First-principles data

## Au2 Ge2 La1 (No. 139)
r²SCAN0 results
Debye temperature: 253 K

## Ag1 Bi1 P2 S6 (No. 2)
DFT-PBE results
remark: it relaxed far from the starting structure
calculated least direct gap: 1.39 eV
lab value: band gap = 1.7 eV (powder, 295 K, diffuse reflectance)

## cotunnite-type PbBr2 (No. 62)
SCAN results
volume: 31.1 Å³/atom
lab value: volume = 30.32 Å³/atom (diffraction)

## α-ThSi2-type LaSi2 (No. 141)
BLYP results
lattice constant a: 4.498 Å
lattice constant c: 13.822 Å
lab value: a = 4.27, c = 13.74 Å (ThSi2 type)

## Cd3 Cs2 Te4 (No. 72)
revPBE results
lattice constant a: 7.047 Å
lattice constant b: 13.650 Å
lattice constant c: 16.245 Å
lab value: a = 6.667, b = 13.01, c = 15.39 Å (diffraction, on the paper's own axes)

## neighborite (NaMgF3)
BEEF-vdW results
lattice constant a: 5.618 Å
lattice constant b: 7.819 Å
lattice constant c: 5.462 Å
lab value: a = 5.489, b = 7.669, c = 5.362 Å (300 K, diffraction, on the paper's own axes)

## scheelite LiLuF4
revPBE results
isotropic shear modulus: 32.3 GPa
isotropic Young's modulus: 84.5 GPa
isotropic Poisson's ratio: 0.307
elastic constant C11: 117 GPa
elastic constant C12: 43.4 GPa
elastic constant C13: 50.3 GPa

## cubic SrF2 (No. 225)
DFT (LDA) results
volume: 15.1 Å³/atom
lab value: volume = 16.26 Å³/atom (diffraction)

## C2 Lu1 Ni1 (No. 38)
HSE06+D3 results
volume: 11.1 Å³/atom

## Ti3GeC2 MAX phase
r²SCAN+D4 results
net magnetic moment: 0.00 μB/atom

## Ba3 Ho2 P4 S16 (No. 60), r2SCAN-optimized structure
DD-RSH-CAM results
remark: 4f levels left out
calculated band gap: 4.13 eV

## B6 Ce1 (No. 221)
revPBE results
lattice constant a: 4.140 Å
lab value: a = 4.13 Å (D2_1 (CaB6 type))